Crystal & Space group & Case & measured & Theory & Remark & Result \\
\hline
RhAl$_{3}$ & Cmcm & - & - & PET-MAD-S 1.6 (machine-learned potential) & - & cell volume per atom 15 Å^3/atom \\
Hf4RhPd3 & Pm & Ag substituting for Pd (site 2 of 3), 1 in 12 & - & r2SCAN & - & substitutional energy 1.7 eV \\
NiPt & P3m1 & - & Ni0.5Pt0.5 (alloy, Fm-3m): ordered moment = 0.28 μB (for Ni, magnetic diffuse neutron scattering) & r2SCAN & - & electronic density of states near the Fermi level (within about 0.2 eV) 0.849 states/eV per atom; spin polarization ratio near the Fermi energy -56.92 %; max. atomic spin moment m$_{s}$ 1.089 μ_B \\
RhPdNi$_{2}$Ge$_{2}$ & P4mm & neutral palladium-on-germanium antisite (next to 4 Ni, 4 Pd and 1 Rh), supercell of 24 atoms & - & r²SCAN+rVV10 & - & electronic density of states near the Fermi level (within about 0.4 eV) 0.680 states/eV per atom \\
Sn$_{3}$Ge$_{3}$STe$_{5}$ & P1 & neutral sulfur-on-tin antisite (next to 2 S and 4 Te), supercell of 24 atoms & - & HSE06 & - & calculated largest E$_{g}$ near the Fermi energy 0.324 eV; calculated electronic gap between occupied and empty levels 0.000 eV \\
fluorite-type PtIn$_{2}$ & - & sodium incorporated on the platinum sublattice, 1 of 8 replaced & - & r²SCAN+rVV10 & - & substitutional energy 2.9 eV \\
Cd$_{4}$HgS$_{4}$Se & Cm & - & - & Stillinger-Weber (force field) & - & lowest Γ-point phonon frequency excluding acoustic modes (imaginary reported as negative) 63.82 1/cm \\
Zr3NbGa2C2 & P3m1 & neutral C vacancy (next to 6 Zr), 32-atom cell, from the pure elements & - & HSE06 & doubtful: it includes the strain energy of another functional's geometry & energy of formation 3.3 eV \\